## LaScGa<sub>2</sub>O<sub>6</sub> (P4/mmm, #123)
GGA-PBEsol results
formation enthalpy: -2.38 eV per atom

## Ag<sub>2</sub>Sn<sub>2</sub>C<sub>3</sub> (R3m, #160)
GGA-PBEsol results
average volume per atom: 15.5 Å³/atom

## ordered Sc<sub>0.5</sub>Al<sub>0.5</sub>N (P3m1, #156), at p = 10 GPa
r²SCAN results
static k value: 155.3

## NbSi<sub>5</sub>C<sub>3</sub>Ge<sub>3</sub> (P3m1, #156), (0001) plane strained biaxially by +2.4%
GGA-PBEsol results
calculated electronic band gap: 0.00 eV

## ordered ZnS<sub>0.5</sub>Se<sub>0.5</sub> (P3m1, #156), uniaxial strain ∥ [11-20]: +1.5%
GGA-PBE results
lowest optical phonon frequency at Γ (imaginary shown as negative): 61.15 1/cm

## MgZn<sub>2</sub>Te<sub>3</sub> (Imm2, #44), (001) plane strained biaxially by +2%
r²SCAN results
m<sub>h</sub>* (harmonic average over directions): 0.298 mₑ
strain energy E<sub>s</sub>: 4.067 meV per atom
mean in-plane stress (negative in compression): 1.052 GPa

## SnSiGe<sub>2</sub>O<sub>8</sub> (C2/c, #15)
GGA-PBE results
m<sub>h</sub>* (harmonic average over directions): 1.405 mₑ
total energy with respect to the P-1-ordered phase: 0.084 meV per atom

## Sc<sub>3</sub>Si<sub>2</sub>N<sub>3</sub>O<sub>4</sub> (I-4m2, #119), at p = 10 GPa
GGA-PBEsol results
average volume per atom: 9.0 Å³/atom

## Na<sub>3</sub>AgO (Pm-3m, #221), (001) plane strained biaxially by -0.8%
GGA-PBEsol results
calculated direct gap E<sub>g</sub>,dir: 0.558 eV

## Li6SiWTe8 (P-42m), -1.6% biaxial strain in the (001) plane
PET-MAD-S 1.6 (machine-learned potential) results
average volume per atom: 34.9 Å³/atom

## Ga<sub>2</sub>TaNbN<sub>4</sub> (P-6m2, #187)
PET-OMat-S (machine-learned potential) results
average volume per atom: 10.3 Å³/atom

## ordered W<sub>0.25</sub>Mo<sub>0.75</sub>O<sub>3</sub> (Pm, #6), uniaxial strain ∥ [100]: +1.2%
GGA-PBEsol results
m<sub>h</sub>* (harmonic average over directions): 1.751 mₑ

## cubic calcium titanate (Pm-3m, #221)
GGA-PBEsol results
average electron effective mass: 0.53 mₑ

## FePtMn<sub>2</sub> (F-43m, #216)
GGA-PBEsol results
cell parameter a: 5.867 Å
ρ<sub>calc</sub>: 11.87 g/cm3
mean nearest-neighbour (NN) spacing: 2.540 Å

## SnPbGeSi3N8 (Pm), +1% biaxial strain in the (001) plane
optB88-vdW results
calculated electronic band gap: 1.22 eV

## CaTiFe<sub>4</sub> (F-43m, #216)
GGA-PBE results
remark: doubtful
magnetic moment per atom: 0.88 μ_B/atom

## TaMo<sub>3</sub>S<sub>8</sub> (Pmm2, #25)
PBE+D3(BJ) results
formation enthalpy: -1.05 eV per atom

## SnGeO4 (Cmmm)
RPBE results
average volume per atom: 11.7 Å³/atom

## ZrNiAl (P-62m), -1.5% biaxial strain in the (0001) plane
PET-MAD-S 1.6 (machine-learned potential) results
strain energy E<sub>s</sub>: 0.698 meV per atom
mean in-plane stress (negative in compression): -0.401 GPa

## TaVCN (P31m, #157), uniaxial strain ∥ [11-20]: -0.75%
RPBE results
mean density of states in a window of roughly ±0.4 eV centred on E<sub>F</sub>: 0.619 states/eV per atom

## LaYAl2O6 (Imm2), -3% uniaxial strain along [001]
GGA-PBEsol results
calculated electronic band gap: 4.15 eV

## trigonal kalsilite (KAlSiO<sub>4</sub>), ε<sub>biax</sub> = -3% in the (0001) plane, all other strains zero
GGA-PBEsol results
calculated electronic band gap: 4.74 eV

## ordered Sn<sub>0.25</sub>Si<sub>0.75</sub>C (R3m, #160)
DFT-LDA results
mean density of states in a window of roughly ±0.2 eV centred on E<sub>F</sub>: 0.181 states/eV per atom

## PdPtGe (Amm2, #38), [010]–[001] shear strain: +5.4%
GGA-PBEsol results
mean nearest-neighbour (NN) spacing: 2.493 Å
shortest bond length from Pd to its first coordination sphere: 2.417 Å
maximum distance from Pd to its first-shell neighbors: 2.932 Å

## Mo<sub>3</sub>Pt (Pm-3m, #221)
DFT-LDA results
formation enthalpy: -0.12 eV per atom

## ordered Ga<sub>0.5</sub>Al<sub>0.5</sub>As (P3m1, #156), (0001) plane strained biaxially by +1.5%
GFN1-xTB (tight binding) results
strain energy E<sub>s</sub>: 4.170 meV per atom
mean in-plane stress (negative in compression): 1.890 GPa

## Si2CGe (R3m), +1.5% biaxial strain in the (0001) plane
GGA-PBE results
lattice strain Δd/d<sub>0</sub> of the (0001) planes: -0.517 %

## KFe<sub>2</sub>As<sub>2</sub> (I4/mmm, #139), uniaxial strain ∥ [100]: -0.5%
GGA-PBEsol results
c-axis lattice parameter: 13.89 Å
ρ<sub>calc</sub>: 5.301 g/cm3
mean nearest-neighbour (NN) spacing: 2.512 Å
shortest bond length from K to its first coordination sphere: 3.333 Å
maximum distance from K to its first-shell neighbors: 3.939 Å
mean strain normal to the load axis: 0.206 %
measured: unstrained KFe2As2 (ThCr2Si2-type tetragonal (122-type), I4/mmm): a = 3.841, c = 13.837 Å (powder)

## germanium monosulfide, freestanding sheet, biaxial in-plane strain ε = +2.4%
GLLB-SC results
m<sub>h</sub>* (harmonic average over directions): 0.761 mₑ

## RbKSn<sub>2</sub>O<sub>3</sub> (R-3m, #166), (0001) plane strained biaxially by +1%
GGA-PBEsol results
remark: without LO-TO splitting
highest optical phonon frequency at Γ: 662 1/cm

## sodium hexafluorobismuthate (Fm-3m, #225)
DFT-LDA results
remark: doubtful
m<sub>h</sub>* (harmonic average over directions): 4.071 mₑ

## ordered Cd<sub>0.5</sub>Zn<sub>0.5</sub>Te (R3m, #160)
PBEsol+D3 results
bulk modulus: 52 GPa